First-principles data

Task: estimate the DFT (r2SCAN) result for orthorhombic CdNaAsO₄ (Pnma).
Answer: formation enthalpy -1.6 eV/atom

Q: What does r²SCAN+rVV10 give for CdPdTeO6 (P-31c)?
A: The formation enthalpy is -1.1 eV/atom.

Q: What does r²SCAN+rVV10 give for rhombohedral BaPb₂C₂O₆F₂ (R3̄m)?
A: The formation enthalpy is -2.2 eV/atom.

Task: estimate the DFT (r2SCAN) result for orthorhombic Zn₅Rh₈B₄ (Cmmm).
Answer: formation enthalpy -0.5 eV/atom

Task: estimate the DFT (r2SCAN) result for tetragonal Fe₄NdB₄ (P4₂/n).
Answer: formation enthalpy -0.3 eV/atom

Q: What does r²SCANh give for Mg7GaV8O16 (P-1)?
A: The formation enthalpy is -2.6 eV/atom.

Task: estimate the r²SCAN+D4 result for monoclinic Bi₂TeSe₆ (C2/m).
Answer: formation enthalpy -0.1 eV/atom

Task: estimate the r²SCANh result for Ca16GaGe15O48 (P-1).
Answer: formation enthalpy -2.5 eV/atom

Q: What does r²SCAN+U give for InTi7Si8O28 (C2)?
A: The formation enthalpy is -3.1 eV/atom.

Task: estimate the r²SCAN+rVV10 result for orthorhombic GaY (Cmcm) (ISPIN = 1).
Answer: formation enthalpy -0.8 eV/atom
Experimentally, GaY (Cmcm) has a formation enthalpy of -140 kJ/mol, or -0.74 eV/atom (powder, high-temperature direct synthesis calorimetry).

Q: What does DFT (r2SCAN) give for orthorhombic Au₄Hf (Pnma)?
A: The formation enthalpy is -0.4 eV/atom.

Task: estimate the DFT (r2SCAN) result for tetragonal Cd₂SiS₄ (I4̄).
Answer: formation enthalpy -0.8 eV/atom